At the HSE06 level, arsenopyrite-type rhodium diphosphide [P2_1/c] shows a calculated energy gap of 0.00 eV. Experimentally, it has an optical gap of 1.0 eV (powder, 298 K, approximate, diffuse reflectance).
According to r2SCAN, trigonal ordered Ge0.5SiSn0.5C [P3m1] has a near-Fermi-level density of states (DOS, window half-width ≈ 0.2 eV) of 0.120 states/eV per atom, a directionally averaged resistivity–mean free path product of 44.51 10⁻¹⁶ Ω m², an in-plane ρ0 × λ (⊥ c) of 37.16 10⁻¹⁶ Ω m² and a (ρλ)_c of 73.67 10⁻¹⁶ Ω m².
According to PET-MAD-S 1.6 (machine-learned potential), KGaS2 [I4/mcm] has a B0 of 32 GPa.
At the PET-OMAD-S (machine-learned potential) level, zinc blende indium monophosphide [F-43m] shows a GH of 31.63 GPa, a VRH Young's modulus of 81.36 GPa, a C11 of 90.40 GPa, a C12 of 49.95 GPa, a C44 of 42.69 GPa and a νH of 0.286. Measurements on it find a shear modulus of 33 GPa, a Young's modulus of 92 GPa (zincblende, single crystal, 300 K, any direction within (111) plane, derived from measured elastic constants, ultrasound velocity), a C11 of 102.2 GPa (zinc blende, 300 K), a C12 of 58 GPa (zincblende), a C44 of 46 GPa and a Poisson's ratio of 0.36.
According to RPA@r²SCAN, cubic BiHgNaSr [F-43m] has an enthalpy of formation of -0.69 eV atom⁻¹.
According to LDA, hexagonal InN2ZnZr4 [P-6m2] has a mean atomic volume of 16.1 Å^3/atom.
At the PET-OMAD-S (machine-learned potential) level, frohbergite (iron ditelluride) (pressure: 1.5 GPa) shows a mean atomic volume of 20.3 Å^3/atom. Measurements on FeTe2 (Pnnm) at ambient pressure find a volume of 21.44 Å³/atom (diffraction).
According to PBEsol, triclinic ordered Cd0.5Zn0.5SiSb0.5P1.5 [P1] (pressure: 6 GPa) (remark: without LO-TO splitting) has a maximum zone-center phonon frequency (no LO-TO splitting) of 515 cm-1.